Calculated properties

YZn2Ga2 (P4/nmm), neutral Ga-on-Zn antisite (4-fold site), 30-atom cell
functional: vdW-DF2
density of states within about 0.4 eV of the Fermi level: 0.257 states/eV per atom

bismuth gallium oxide BiGaO3 (R-3), (11-20) facet, 10.3 Å film
functional: HSE06 hybrid DFT
surface energy: 0.54 J/m²

ordered Mg0.75Zn0.25S0.75Te0.25 (Pmm2)
functional: DFT (PBEsol)
volume: 23.9 Å³ per atom

diindium tritelluride (C2/m)
functional: r2SCAN+D3(BJ)
volume: 35.9 Å³ per atom
measured: In2Te3 (F-43m): volume = 35.18 Å³/atom (diffraction)

Cu2CdSiS4 (Pmn21), Bi-for-Cd substitution (BiCd), 1 in 4
functional: r2SCAN meta-GGA
lattice constant a: 7.732 Å
lattice constant b: 6.421 Å
lattice constant c: 6.281 Å
mean distance from the doped site to its 4 nearest neighbours: 2.838 Å
change in volume per atom: 1.985 %

niobium diselenide (P63/mmc), Br-for-Se substitution (BrSe) (site 2 of 2), 1 in 32
functional: PET-OMat-S (machine-learned potential)
remark: doubtful: it includes the strain energy of another functional's geometry
substitution energy: -0.38 eV

yttrium scandium aluminum nitride YSc3Al2N6 (C2/m), neutral Y-on-Sc antisite defect (YSc) (site 2 of 2), 36-atom cell, from the pure elements
functional: r2SCAN meta-GGA
formation energy: 0.91 eV

Nb7Ru intermetallic (I4/mmm), (100) facet, 9.1 Å film
functional: DFT (PBEsol)
surface energy: 2.50 J/m²

Ba2Au3CuAs4 (C222), Sb substituting for As (site 3 of 3), 1 in 12
functional: DFT (PBEsol)
substitution energy: -0.10 eV

In5N2PAs2 (Cm), neutral As vacancy (VAs) (site 1 of 2), 30-atom cell
functional: r2SCAN meta-GGA
density of states within about 0.4 eV of the Fermi level: 0.136 states/eV per atom

nickel diphosphide (Pnnm), Ag-for-Ni substitution (AgNi), 25% Ag
functional: r2SCAN meta-GGA
lattice constant a: 4.456 Å
lattice constant b: 5.588 Å
lattice constant c: 3.573 Å
mean distance from the doped site to its 6 nearest neighbours: 2.463 Å
change in volume per atom: 8.090 %

InGa3Te3Se (P3m1), As substituting for Se, 1 in 4
functional: CAM-B3LYP
remark: doubtful
net spin moment of the cell: 0.500 μB
largest spin moment on one atom: 0.128 μB